Simulation summary

MnTe2 (P-3m1, trigonal), with the lattice vectors of VTe2 by r2SCAN+rVV10 → net spin moment 1.04 μB/atom
RbVCl3 (P63/mmc, hexagonal) by DFT (PBEsol) (remark: not the ground state) → net spin moment 0.45 μB/atom
Ca2VO4 (I4/mmm, tetragonal), with the lattice vectors of Sr2VO4 by DFT-LDA → net spin moment 0.11 μB/atom
Pb2Fe2OS2F2 (I4/mmm, tetragonal) by AM05 → net spin moment 0.87 μB/atom
Fe6SnGe (P4/mmm) by BEEF-vdW → net spin moment 1.74 μB/atom
GdTmIn (P63/mmc) by HISS → net spin moment 2.68 μB/atom
D019 Fe3Sn (P63/mmc), +5.4% shear strain between [11-20] and [0001] by HISS → net spin moment 2.23 μB/atom; vs measured: unstrained Fe3Sn (P63/mmc): saturation moment per atom = 1.7 μB (single crystal, 2 K, SQUID magnetometry)
ErAl2 (P6/mmm, hexagonal) by r2SCAN meta-GGA → net spin moment 0.94 μB/atom; vs measured: ErAl2 (C15, Fd-3m): saturation moment per atom = 2.53 μB
Ti3Rh2Pd (P4/mmm, tetragonal) by r2SCAN meta-GGA → net spin moment 0.28 μB/atom
MnGaGe (P4/nmm, tetragonal) by GAM → net spin moment 1.05 μB/atom; vs measured: saturation moment per atom = 0.5533 μB (4.2 K, saturation magnetization)
Rb2CrF5 (P4/mmm, tetragonal), +1.5% isotropic strain within the (001) plane by HSE06 hybrid DFT → net spin moment 0.00 μB/atom
VCo3Al2 (P4/mmm), +2.4% uniaxial strain along [001] by HISS → net spin moment 0.61 μB/atom
CrIr3 (Pm-3m, cubic), +1% uniaxial strain parallel to [111] by r2SCAN meta-GGA → net spin moment 0.34 μB/atom
Na3MnH6 (R-3, rhombohedral), -1.2% isotropic strain within the (11-20) plane by DFT (PBEsol) → net spin moment 0.20 μB/atom
rhombohedral LaFeO3 (R-3c), -2.4% biaxial strain in the (0001) plane by BEEF-vdW → net spin moment 0.65 μB/atom; vs measured: unstrained LaFeO3 (orthorhombic perovskite, Pnma): saturation moment per atom = 0.0088 μB (single crystal, in a saturating field, weak ferromagnetic moment of canted antiferromagnet)
MnCoSi4 (P4/mmm, tetragonal) by rSCAN → net spin moment 0.12 μB/atom
Co2MnFe (P4/mmm) by DFT (PBEsol) → net spin moment 2.21 μB/atom
InGeCrF6 (P3, trigonal) by TASK → net spin moment 0.33 μB/atom
B2 NiMn (Pm-3m), +0.8% uniaxial strain along [110] by HSEsol → net spin moment 2.50 μB/atom
Sr2MnSnO6 (I4/m, tetragonal), +1.2% isotropic strain within the (001) plane by WC → net spin moment 0.30 μB/atom
L21 Co2FeAl by HSE06 hybrid DFT → net spin moment 1.27 μB/atom; vs measured: saturation moment per atom = 1.32 μB (L2_1, 4 K)
TiMn2Ga (Fm-3m, cubic) by WC (remark: doubtful) → net spin moment 0.76 μB/atom
FeSb2 (I4/mcm, tetragonal) by PBEsol+SOC → net spin moment 0.64 μB/atom
VFeSb (P63/mmc, hexagonal), uniaxial strain ∥ [1-100]: +3%, transverse dimensions constant by r2SCAN meta-GGA (remark: doubtful: the cells may be in different spin or electronic states, so their differences needn't come from the stated change) → net spin moment 1.20 μB/atom
CrAu5 (Cmmm, orthorhombic), -1.5% isotropic strain within the (001) plane by r2SCAN+rVV10 → net spin moment 0.00 μB/atom
Hg2CuTi-type Ti2CoGa by HSE06 hybrid DFT (remark: doubtful) → net spin moment 0.51 μB/atom
MnPtNi2 (C2/m) by DFT (PBEsol) → net spin moment 1.15 μB/atom
CoRh (Amm2, orthorhombic) by HSE06 hybrid DFT → net spin moment 1.58 μB/atom
MoFe5 (C2/m, monoclinic) by DFT (PBEsol) → net spin moment 1.68 μB/atom
TiBiSe2 (P-6m2, hexagonal) by DFT-LDA → net spin moment 0.00 μB/atom
IrPdO4 (Cmmm, orthorhombic) by HSE06 hybrid DFT → net spin moment 0.23 μB/atom
VSSe (P3m1, trigonal) by r2SCAN+rVV10 → net spin moment 0.32 μB/atom